First-principles data

PET-OMat-S (machine-learned potential) run on NiRu5 (P-6m2, hexagonal) (remark: without LO-TO splitting) finished: highest phonon wavenumber at q = 0 (without LO–TO splitting) = 262 cm-1
PET-OMat-S (machine-learned potential) run on HfCuAg (I4mm) (remark: without LO-TO splitting) finished: highest phonon wavenumber at q = 0 (without LO–TO splitting) = 173 cm-1
DFT-PBEsol run on Cd4MgTe5 (Imm2, orthorhombic) (remark: without LO-TO splitting) finished: highest phonon wavenumber at q = 0 (without LO–TO splitting) = 250 cm-1
hybrid DFT (HSE06) run on AgNaSe4Y2 (P2/m, monoclinic), -1% uniaxial strain along [010] (remark: without LO-TO splitting) finished: highest phonon wavenumber at q = 0 (without LO–TO splitting) = 221 cm-1
PET-OMat-S (machine-learned potential) run on CoFe2Ni2Pt (P4mm, tetragonal), -2.4% biaxial strain in the (110) plane, other dimensions held (remark: without LO-TO splitting) finished: highest phonon wavenumber at q = 0 (without LO–TO splitting) = 294 cm-1
HISS+SOC run on tungsten monohydride (P63/mmc, hexagonal), -4.5% biaxial strain in the (0001) plane (remark: without LO-TO splitting) finished: highest phonon wavenumber at q = 0 (without LO–TO splitting) = 1157 cm-1
DFT-PBEsol run on aluminum orthotantalate (C2/m, monoclinic), on the lattice of GaTaO4 (remark: without LO-TO splitting) finished: highest phonon wavenumber at q = 0 (without LO–TO splitting) = 874 cm-1
DFT (LDA) run on GeSn (P3m1, trigonal), at 3 GPa (remark: without LO-TO splitting) finished: highest phonon wavenumber at q = 0 (without LO–TO splitting) = 253 cm-1
DFT-PBEsol run on Ge3Pb4Si (P3m1, trigonal) (remark: without LO-TO splitting) finished: highest phonon wavenumber at q = 0 (without LO–TO splitting) = 322 cm-1
DFT (r2SCAN) run on AuLaOS (Cmme, orthorhombic) (remark: without LO-TO splitting) finished: highest phonon wavenumber at q = 0 (without LO–TO splitting) = 448 cm-1
DFT-PBEsol run on Au3In4 (R-3m, rhombohedral) (remark: without LO-TO splitting) finished: highest phonon wavenumber at q = 0 (without LO–TO splitting) = 134 cm-1
DFT-PBEsol run on famatinite Cu3S4Sb (remark: without LO-TO splitting) finished: highest phonon wavenumber at q = 0 (without LO–TO splitting) = 306 cm-1; vs measured: Cu3S4Sb (I-42m): highest zone-centre phonon = 340 cm⁻¹ (nanostructure, micro-Raman)